DFT results

[r2SCAN] CdAgCuSiS2Te2 (C2): average volume per atom = 25 Å³/atom
[HSEsol] Ag2PS3 (Imm2): calculated band gap Eg = 0.0 eV
[HSE06] InLiCs2Cl6 (Fm-3m): average volume per atom = 28 Å³/atom; vs experimental value: InLiCs2Cl6 (R-3m): volume = 28.02 Å³/atom (diffraction)
[r2SCAN] Hg2CdMg3Se2Te4 (P1): average volume per atom = 32 Å³/atom
[MACE-MPA-0 (machine-learned potential)] AuKNaP (Ama2) (remark: without LO-TO splitting): highest-frequency Γ mode without LO–TO splitting = 309 1/cm
[MS0] W2B3 (Imm2): density of states N(E) averaged over approximately EF ± 0.2 eV = 0.256 states/eV per atom
[optB88-vdW] Mg4TaNbN6 (C2): E_form = -1.3 eV/atom
[HSE06] Li5CuO4 (C2/m): calculated minimum direct energy gap = 3.172 eV
[PBEsol] Fe2Pd (Cmmm): E_form = 0.1 eV/atom
[SCAN+rVV10] Fe2Si (P-3m1) (remark: doubtful): magnetization M = 0.7 μ_B/atom
[HSE06] HgMn2Mg3Te6 (P3m1) (remark: not the ground state): calculated band gap Eg = 1.4 eV
[PET-MAD-S 1.6 (machine-learned potential)] GaScN2 (P3m1): lowest optical-branch frequency at the BZ center (negative for an imaginary mode) = 150.2 1/cm
[r2SCAN] AgK3Rb2O2Te (Pmm2), biaxial ε∥ = +1%, (100) plane: energy relative to the unstrained structure = 1.021 meV atom⁻¹, average in-plane stress (σxx + σyy)/2 (tensile > 0) = 0.505 GPa
[TM] AlTiRu (I4mm): magnetization M = 0.3 μ_B/atom
[HSE06] Sn3Se2I2 (C2/m): unit-cell parameter a = 14.07 Å, cell parameter along the b axis = 4.350 Å, lattice parameter c = 8.531 Å, theoretical density = 4.955 g/cm3, average nearest-neighbor distance = 2.892 Å, β angle of the conventional unit cell = 99.79 °
[HSE06] SnCoZn2 (P6_3/mmc): density of states N(E) averaged over approximately EF ± 0.2 eV = 0.239 states/eV per atom
[r2SCAN] BaSrAl2Ga2O8 (P-3), -0.5% biaxial strain in the (0001) plane: average volume per atom = 14 Å³/atom
[RPA@r2SCAN] TaRuCoAl (P4mm) (remark: doubtful: it includes the strain energy of another functional's geometry): E_form = -0.5 eV/atom
[vdW-DF2] MgZr2In (Fmmm): calculated band gap Eg = 0.0 eV
[MS2] antiperovskite ZnMn3N (Pm-3m): magnetization M = 2.0 μ_B/atom
[rVV10] Zn2Pb3Se5 (R3m), biaxial ε∥ = +1%, (0001) plane: lowest optical-branch frequency at the BZ center (negative for an imaginary mode) = 18.52 1/cm
[TPSS] IrTiAs (P-62m): density of states N(E) averaged over approximately EF ± 0.2 eV = 0.810 states/eV per atom
[r2SCAN] Sr2Ca2SbBiO (I4mm): lowest optical-branch frequency at the BZ center (negative for an imaginary mode) = 65.21 1/cm
[r2SCAN] HgMg3Te4 (P-43m): frequency of the highest optical mode at Γ in the computed cell = 266.0 1/cm
[LDA] TiRuNiAl (F-43m), on the lattice of HfRuNiAl: density of states N(E) averaged over approximately EF ± 0.2 eV = 0.780 states/eV per atom, ⟨vF⟩ = 3.194 10⁵ m/s, maximum local spin moment = 0.000 Bohr magnetons
[MACE-MPA-0 (machine-learned potential)] Ag2La4O (I4/mmm): G_Hill = 17.63 GPa, Hill-averaged Young's modulus = 47.66 GPa, C11 = 80.12 GPa, C12 = 44.05 GPa, C13 = 39.77 GPa, C33 = 74.61 GPa
[r2SCAN] AlBNP (Pmm2), -2% biaxial strain in the (010) plane: maximum first-shell Al–neighbour separation r_max = 1.907 Å, strain perpendicular to the (010) plane = 1.896 %
[WC] rock-salt TlCl (Fm-3m): hole conductivity effective mass (directional harmonic mean) = 0.408 m0; vs experimental value: TlCl (Pm-3m): hole mass = 0.98 m_e (along perpendicular to [100], polaron mass, X point, perpendicular to 100, cyclotron resonance)
[DD-PBE0] Zr2Pt2GaSb (I-42d): calculated minimum direct energy gap = 1.313 eV
[PBEsol] IrLa2Ca2 (P4/mmm): average volume per atom = 36 Å³/atom
[MS0] Cs2Zn2SnTe4 (C2/m) (remark: doubtful): CBM effective mass = 0.33 m0
[HSE06+D3(BJ)] α-SnO (P4/nmm), uniaxial ε_[110] = -3%, ε⊥ = 0: calculated band gap Eg = 0.0 eV; vs experimental value: unstrained SnO (P4/nmm): band gap = 0.7 eV (indirect, approximate)